First-principles data

Calculations on SnZnCu₂S₄ [#112] with r²SCAN shifted to the HSE06 gap yield a refractive index at long wavelengths of 2.79, an electronic permittivity of 7.81, a refractive index at 589 nm of 3.15, a birefringence at long wavelengths of 0.025, a birefringence at 589 nm of 0.065 and an onset of direct absorption at 1 per μm of 1.34 eV. Experiment gives SnZnCu2S4 (I-4) a refractive index of 2.812 (at 619.9 nm, 300 K, spectroscopic ellipsometry). Experiment gives SnZnCu2S4 (I-4) an electronic permittivity of 7.2 (room-temperature ellipsometry).

With r²SCAN+U shifted to the HSE06 gap, we obtain for KMnW2O8 [C2/m] a refractive index at long wavelengths of 1.82, an electronic permittivity of 3.31, a refractive index at 589 nm of 1.86, a birefringence at long wavelengths of 0.044, a birefringence at 589 nm of 0.049 and a Abbe number of 31.

With r²SCAN+rVV10 shifted to the HSE06 gap, we obtain for MnCsSb [#129] a refractive index at long wavelengths of 2.84, an electronic permittivity of 8.08, a refractive index at 589 nm of 3.62, a birefringence at long wavelengths of 0.250, a birefringence at 589 nm of 0.528 and an onset of direct absorption at 1 per μm of 1.65 eV.

Calculations on PuS2O9 [P-1] with r²SCAN shifted to the HSE06 gap yield a refractive index at long wavelengths of 1.74, an electronic permittivity of 3.02, a refractive index at 589 nm of 1.77, a birefringence at long wavelengths of 0.149, a birefringence at 589 nm of 0.138 and a Abbe number of 23.